DFT results

Calculations on ErHgSn (F-43m) with SevenNet-0 (machine-learned potential) yield a longitudinal speed of sound in a polycrystal of 2.618 km/s, a transverse speed of sound in a polycrystal of 0.688 km/s and an elastic Debye temperature of 77.77 K. With MACE-MPA-0 (machine-learned potential), we obtain for PdSi (palladium monosilicide) (P2_13) a longitudinal speed of sound in a polycrystal of 4.313 km/s, a transverse speed of sound in a polycrystal of 1.718 km/s and an elastic Debye temperature of 239.5 K. With PBEsol, we obtain for LiInCo4Se8 (F-43m) a longitudinal speed of sound in a polycrystal of 4.474 km/s, a transverse speed of sound in a polycrystal of 2.280 km/s and an elastic Debye temperature of 285.1 K. Calculations on Au (gold) with SevenNet-0 (machine-learned potential) yield a longitudinal speed of sound in a polycrystal of 2.840 km/s, a transverse speed of sound in a polycrystal of 0.665 km/s and an elastic Debye temperature of 86.04 K. In the lab, Au (Fm-3m) shows a longitudinal speed of sound of 3.28 km/s, a transverse speed of sound of 1200 m/s (293 K, hard drawn) and a Debye temperature of 165 K (compiled low-temperature limit). With WC, we obtain for B2 LiPd a longitudinal speed of sound in a polycrystal of 4.147 km/s, a transverse speed of sound in a polycrystal of 2.111 km/s and an elastic Debye temperature of 301.2 K. With PET-MAD-S 1.6 (machine-learned potential), we obtain for cubic perovskite BZO a longitudinal speed of sound in a polycrystal of 6.782 km/s, a transverse speed of sound in a polycrystal of 4.001 km/s and an elastic Debye temperature of 537.1 K. In the lab, it shows a Debye temperature of 544 K (from elastic constants, ultrasonic pulse echo). With MACE-MPA-0 (machine-learned potential), we obtain for Li2LaCd (Fm-3m) a longitudinal speed of sound in a polycrystal of 2.731 km/s, a transverse speed of sound in a polycrystal of 1.391 km/s and an elastic Debye temperature of 162.1 K. Calculations on rock-salt tin monoselenide (Fm-3m) with LDA yield a longitudinal speed of sound in a polycrystal of 4.105 km/s, a transverse speed of sound in a polycrystal of 2.380 km/s and an elastic Debye temperature of 266.6 K. Experiment gives SnSe (Pnma) a longitudinal speed of sound of 2730 m/s (ultrasonic pulse echo) and a transverse speed of sound of 1250 m/s, or 1.25 km/s (ultrasonic pulse echo). Experiment gives SnSe (orthorhombic, Pnma) a Debye temperature of 210 K (80 K). Calculations on Sc3GaC (Pm-3m) with RPBE yield a longitudinal speed of sound in a polycrystal of 7.235 km/s, a transverse speed of sound in a polycrystal of 4.603 km/s and an elastic Debye temperature of 569.7 K. With MACE-MPA-0 (machine-learned potential), we obtain for Pb2NbZrO6 (Fm-3m) a longitudinal speed of sound in a polycrystal of 5.192 km/s, a transverse speed of sound in a polycrystal of 2.352 km/s and an elastic Debye temperature of 325.0 K. Calculations on AgInTe2 (silver indium telluride) (R-3m) with r2SCAN yield a longitudinal speed of sound in a polycrystal of 3.366 km/s, a transverse speed of sound in a polycrystal of 1.662 km/s and an elastic Debye temperature of 184.7 K. Experiment gives AgInTe2 (chalcopyrite, I-42d) a Debye temperature of 156 K (calorimetric, 0 K value, low-temperature specific heat). Experiment gives AgInTe2 (diamond-like, I-42d) a longitudinal speed of sound of 3.159 km/s (ceramic, ultrasonic resonance interference) and a transverse speed of sound of 1.516 km/s (ceramic, ultrasonic resonance interference). With PBEsol, we obtain for ZrV3N4 (Pm-3m) a longitudinal speed of sound in a polycrystal of 9.038 km/s, a transverse speed of sound in a polycrystal of 5.126 km/s and an elastic Debye temperature of 802.8 K. With r2SCAN, we obtain for WNbMo2 (Fm-3m) a longitudinal speed of sound in a polycrystal of 5.857 km/s, a transverse speed of sound in a polycrystal of 3.083 km/s and an elastic Debye temperature of 405.8 K. With MACE-MPA-0 (machine-learned potential), we obtain for Mg4TiSnO8 (F-43m) a longitudinal speed of sound in a polycrystal of 7.596 km/s, a transverse speed of sound in a polycrystal of 4.121 km/s and an elastic Debye temperature of 610.8 K. Calculations on Zr2SiN4 (Fd-3m) with MACE-MPA-0 (machine-learned potential) yield a longitudinal speed of sound in a polycrystal of 8.539 km/s, a transverse speed of sound in a polycrystal of 4.695 km/s and an elastic Debye temperature of 682.6 K. Calculations on rock-salt PbSe (Fm-3m) with PBEsol yield a longitudinal speed of sound in a polycrystal of 3.357 km/s, a transverse speed of sound in a polycrystal of 1.904 km/s and an elastic Debye temperature of 206.8 K. As measured, PbSe (Fm-3m) has a longitudinal speed of sound of 3220 m/s (NaCl type), a transverse speed of sound of 1760 m/s, or 1.76 km/s (NaCl type) and a Debye temperature of 141 K (rock-salt). Calculations on ZrCu2Hg (Fm-3m) with MACE-MPA-0 (machine-learned potential) yield a longitudinal speed of sound in a polycrystal of 4.189 km/s, a transverse speed of sound in a polycrystal of 2.146 km/s and an elastic Debye temperature of 280.9 K. With PBEsol, we obtain for SiGe (P63/mmc) a longitudinal speed of sound in a polycrystal of 5.060 km/s, a transverse speed of sound in a polycrystal of 2.466 km/s and an elastic Debye temperature of 316.2 K. With PET-OMAD-S (machine-learned potential), we obtain for CaWO3 (Pm-3m) a longitudinal speed of sound in a polycrystal of 5.924 km/s, a transverse speed of sound in a polycrystal of 2.300 km/s and an elastic Debye temperature of 337.3 K. With EAM (force field), we obtain for Pt3Fe (Pm-3m) (at the lattice parameters of Ni3Fe) a longitudinal speed of sound in a polycrystal of 5.525 km/s, a transverse speed of sound in a polycrystal of 1.622 km/s and an elastic Debye temperature of 246.8 K. Calculations on Sr2PdWO6 (Fm-3m) with PET-OMat-S (machine-learned potential) yield a longitudinal speed of sound in a polycrystal of 5.365 km/s, a transverse speed of sound in a polycrystal of 2.743 km/s and an elastic Debye temperature of 382.1 K. With LDA, we obtain for MgZn3Se4 (Pm-3m) a longitudinal speed of sound in a polycrystal of 4.762 km/s, a transverse speed of sound in a polycrystal of 2.585 km/s and an elastic Debye temperature of 325.8 K. With EAM (force field), we obtain for FePt (iron platinum) (Pm-3m) (remark: not the ground state) a longitudinal speed of sound in a polycrystal of 4.446 km/s, a transverse speed of sound in a polycrystal of 1.984 km/s and an elastic Debye temperature of 288.6 K. As measured, FePt (L1_0, P4/mmm) has a Debye temperature of 340 K (correlated Debye model). With LDA, we obtain for CsCl-type CoTi (remark: doubtful) a longitudinal speed of sound in a polycrystal of 6.024 km/s, a transverse speed of sound in a polycrystal of 2.333 km/s and an elastic Debye temperature of 342.2 K. Experiment gives CoTi (Pm-3m) a Debye temperature of 400 K (from elastic constants, quoted from Siethoff). Calculations on CoSi (P213) (on the lattice of RhSi) with PET-OMat-S (machine-learned potential) yield a longitudinal speed of sound in a polycrystal of 4.278 km/s, a transverse speed of sound in a polycrystal of 2.976 km/s and an elastic Debye temperature of 408.2 K. Experiment gives unstrained CoSi (B20, P213) a Debye temperature of 625 K (from elastic constants). Calculations on RuPb2TaO6 (Fm-3m) with SevenNet-l3i5 (machine-learned potential) yield a longitudinal speed of sound in a polycrystal of 5.216 km/s, a transverse speed of sound in a polycrystal of 2.657 km/s and an elastic Debye temperature of 375.0 K. With r2SCAN, we obtain for Al2PAs (Pmn21) a longitudinal speed of sound in a polycrystal of 6.938 km/s, a transverse speed of sound in a polycrystal of 3.971 km/s and an elastic Debye temperature of 471.1 K. Calculations on Cs2AgGaF6 (Fm-3m) with MACE-MPA-0 (machine-learned potential) yield a longitudinal speed of sound in a polycrystal of 3.177 km/s, a transverse speed of sound in a polycrystal of 1.415 km/s and an elastic Debye temperature of 180.8 K. Calculations on ordered GeSe0.25S0.75 (Pm-3m) with PET-OMat-S (machine-learned potential) yield a longitudinal speed of sound in a polycrystal of 4.653 km/s, a transverse speed of sound in a polycrystal of 2.678 km/s and an elastic Debye temperature of 321.6 K. Calculations on half-Heusler TiFeSb with SevenNet-0 (machine-learned potential) yield a longitudinal speed of sound in a polycrystal of 5.199 km/s, a transverse speed of sound in a polycrystal of 2.596 km/s and an elastic Debye temperature of 335.9 K. With EAM (force field), we obtain for Mo (Fm-3m) (remark: doubtful: the cell is unstable against strain in DFT) a longitudinal speed of sound in a polycrystal of 4.746 km/s, a transverse speed of sound in a polycrystal of 2.420 km/s and an elastic Debye temperature of 311.1 K. Measurements on Mo (Im-3m) find a longitudinal speed of sound of 6.286 km/s (sample density 10.09 g/cm3). Measurements on Mo (bcc, Im-3m) find a transverse speed of sound of 3350 m/s, or 3.35 km/s. Measurements on Mo (phase not stated) find a Debye temperature of 450 K (mostly from low-temperature calorimetry). Calculations on LiCaIn2 (F-43m) with PET-MAD-S 1.6 (machine-learned potential) yield a longitudinal speed of sound in a polycrystal of 3.008 km/s, a transverse speed of sound in a polycrystal of 0.983 km/s and an elastic Debye temperature of 115.8 K.